{"compound": "Ca₂Ga₂O₅", "space_group": "Ima2, No. 46", "system": "Pb-for-Ca substitution (Pb_Ca), substitution level 1/8", "method": "HSE06", "a-axis length [Å]": 14.66, "b-axis length [Å]": 5.600, "cell parameter along the c axis [Å]": 5.394, "⟨dNN⟩ (dopant site, 7-fold coordination) [Å]": 2.577, "atomic volume change ΔΩ/Ω0 [%]": 1.629}
{"compound": "CaV2O6", "space_group": "C2/m", "method": "PBEsol", "a-axis length [Å]": 10.32, "b-axis length [Å]": 3.621, "cell parameter along the c axis [Å]": 7.171, "conventional-cell β [°]": 102.5, "experimental value": "a = 10.063, b = 3.674, c = 7.04 Å (powder, synchrotron X-ray diffraction, on the paper's own axes)"}
{"compound": "C₆Mn₂₃", "space_group": "Fm-3m, No. 225", "system": "Re-for-Mn substitution (Re_Mn) (12-fold site), substitution level 1/23", "method": "r²SCAN", "remark": "doubtful", "a-axis length [Å]": 10.49, "⟨dNN⟩ (dopant site, 12-fold coordination) [Å]": 2.512, "atomic volume change ΔΩ/Ω0 [%]": -0.536}
{"compound": "Ge₂MoTi₂", "space_group": "P4/mbm, No. 127", "method": "r²SCAN", "a-axis length [Å]": 6.638, "cell parameter along the c axis [Å]": 3.532, "density [g cm⁻³]": 7.191, "avg. NN distance rNN [Å]": 2.536, "minimum nearest-neighbour distance [Å]": 2.489}
{"compound": "Cd₅SSe₂Te₂", "space_group": "Cm, No. 8", "system": "Cl-for-Se substitution (Cl_Se) (site 1 of 2), substitution level 1/6", "method": "r²SCAN", "a-axis length [Å]": 14.71, "b-axis length [Å]": 4.462, "cell parameter along the c axis [Å]": 10.86, "⟨dNN⟩ (dopant site, 4-fold coordination) [Å]": 2.831, "atomic volume change ΔΩ/Ω0 [%]": 1.516}
{"compound": "monoclinic GaTe", "system": "Hg-for-Ga substitution (Hg_Ga) (site 1 of 3), substitution level 1/18", "method": "r2SCAN+D3(BJ)", "a-axis length [Å]": 17.49, "b-axis length [Å]": 4.112, "cell parameter along the c axis [Å]": 10.62, "⟨dNN⟩ (dopant site, 4-fold coordination) [Å]": 2.788, "atomic volume change ΔΩ/Ω0 [%]": -0.158}
{"compound": "P₃Sr₂Zn₂", "space_group": "P-1, No. 2", "system": "As-for-P substitution (As_P) (4-fold site), substitution level 1/12", "method": "r²SCAN", "a-axis length [Å]": 4.160, "b-axis length [Å]": 8.231, "cell parameter along the c axis [Å]": 9.662, "⟨dNN⟩ (dopant site, 4-fold coordination) [Å]": 2.553, "atomic volume change ΔΩ/Ω0 [%]": 0.796}
{"compound": "Au₃In₂Pd", "space_group": "C2/m, No. 12", "system": "Ag-for-Au substitution (Ag_Au) (next to 8 Au, 3 In and 1 Pd), substitution level 1/18", "method": "r²SCAN", "remark": "doubtful: the k-mesh, or the interpolation on it, may be too coarse", "a-axis length [Å]": 13.14, "b-axis length [Å]": 3.872, "cell parameter along the c axis [Å]": 9.623, "⟨dNN⟩ (dopant site, 12-fold coordination) [Å]": 2.990}
{"compound": "Ti10Ga6N", "space_group": "P-31m", "method": "r²SCAN", "a-axis length [Å]": 7.564, "cell parameter along the c axis [Å]": 5.259}
{"compound": "RhS₃Sb", "system": "freestanding sheet", "method": "r²SCAN", "a-axis length [Å]": 3.647, "b-axis length [Å]": 6.359, "geometric thickness (center to center of the outermost atoms) [Å]": 6.115}
{"compound": "Nb₂Rh₃Ta", "space_group": "P4/mmm, No. 123", "method": "r²SCAN", "a-axis length [Å]": 2.853, "cell parameter along the c axis [Å]": 11.52}
{"compound": "stannite-type Cu₂HgSe₄Sn", "method": "r²SCAN", "a-axis length [Å]": 5.866, "cell parameter along the c axis [Å]": 11.48, "experimental value": "a = 5.829 Å (powder X-ray diffraction)"}